Formula  Space group  Case  Functional  Remark  Result  measured
GeSiC2  P-6m2, hexagonal  biaxially strained by +0.75% in the (0001) plane  PBE0@PBE  -  calculated Eg^dir 2.900 eV  -
Mn3Co3Ni4  P4mm, tetragonal  -  MEAM (force field)  -  bulk modulus K 178 GPa  -
La2TiCoS6  Fm-3m  -  DFT (PBE)  doubtful: it includes the strain energy of another functional's geometry  formation enthalpy -1.35 eV/atom  -
In2Al3Sb2As3  R3m, rhombohedral  -  MACE-MPA-0 (machine-learned potential)  -  isotropic shear modulus μ (Hill approximation) 22.46 GPa; aggregate Young's modulus Y (VRH) 59.10 GPa; stiffness matrix element C11 86.22 GPa; stiffness matrix element C12 35.52 GPa; stiffness matrix element C13 33.76 GPa; stiffness matrix element C33 103.0 GPa  -
In3Cl2I  P-6m2, hexagonal  -  DFT-LDA  doubtful: it includes the strain energy of another functional's geometry  formation enthalpy -0.76 eV/atom  -
SbInNi2O6  R3, rhombohedral  biaxially strained by +1% in the (0001) plane  HSE03  -  calculated Eg^dir 2.403 eV; maximum atom-resolved spin moment 1.687 Bohr magnetons  unstrained SbInNi2O6 (trigonal corundum-related Ni3TeO6 type, R3): ordered moment = 1.89 μB (for Ni, 1.7 K, neutron powder diffraction)
AgAlTe2  I-42d, tetragonal  -  PBE+D3(BJ)  -  hole effective mass mh* harmonically averaged over directions 0.289 m₀  -
Sc10CrBi5  I422, tetragonal  -  DFT (PBE)  -  average volume per atom 24.0 Å^3/atom  -